Calculations on tetragonal Si₂CGe in P4̄m2 with SCAN yield a computed band gap of 0.00 eV.
Calculations on cubic NaLaFeTaO₆ in F4̄3m (external pressure of 9 GPa) with r2SCAN meta-GGA yield a computed band gap of 0.00 eV.
Calculations on Ti2N2O in Cmc21 (+1.2% shear strain between [100] and [001]) with DFT (PBE) yield a computed band gap of 2.09 eV.
Experimentally, ZnS (P63mc) has a band gap of 3.91 eV (2H, 2 K, gap at Gamma). Calculations on wurtzite ZnS in P6₃mc with HSE06@PBE yield a computed band gap of 3.38 eV.
With r²SCAN+D3(BJ), we obtain for hexagonal CaMg₁₄Nb in P6̄m2 (-0.8% isotropic strain within the (0001) plane) a computed band gap of 0.00 eV.
Calculations on monoclinic SnPt₂WS₈ in Cm with HSE06 hybrid DFT yield a computed band gap of 0.00 eV.
With HSE03, we obtain for cubic CdTaSbO₆ in F4̄3m a computed band gap of 1.60 eV.
Calculations on orthorhombic GaAlAsSb in Pmm2 with HSE06@PBE (remark: doubtful: the step to a band edge, which was taken from another method's bands, may not hold here) yield a computed band gap of 0.70 eV.
As measured, In0.5Ga0.5N (alloy, wurtzite, P63mc) has a band gap of 1.75 eV (film, 295 K, optical absorption). With GW (G0W0 from PBE), we obtain for trigonal GaInN₂ in P3m1 a computed band gap of 0.90 eV.
With HSE06 hybrid DFT, we obtain for monoclinic Sc₃Al₂InN₆ in C2/m (at the lattice parameters of Sc₃Al₂GaN₆) a computed band gap of 1.89 eV.
With r2SCAN meta-GGA, we obtain for a two-dimensional (2D) nanosheet of BiGe₂SbS₅ (at the lattice parameters of InGe₂SbS₅) a computed band gap of 0.87 eV.
When unstrained GaAs (sphalerite, F-43m) is measured, the band gap is 1.42 eV (298 K). Calculations on zinc-blende GaAs (-1% isotropic strain within the (110) plane) with GW (G0W0 from PBE) yield a computed band gap of 1.42 eV.
With WC+SOC, we obtain for hexagonal InGa₂As₃ in P6₃mc a computed band gap of 0.00 eV.
In the lab, Zr2N2S (P63/mmc) shows an optical gap of 2.9 eV (film, nanostructure, 99 nm, ellipsometry). Calculations on orthorhombic Zr₂N₂S in Immm with r2SCAN meta-GGA yield a computed band gap of 2.08 eV.
With rev-vdW-DF2, we obtain for orthorhombic GeF₂ in P2₁2₁2₁ (+1% isotropic strain within the (100) plane) a computed band gap of 4.07 eV.
Calculations on monoclinic In₃P₂As in Cm (Cm ordering, 50% unlike pairs) with GW (G0W0 from PBE) yield a computed band gap of 0.77 eV.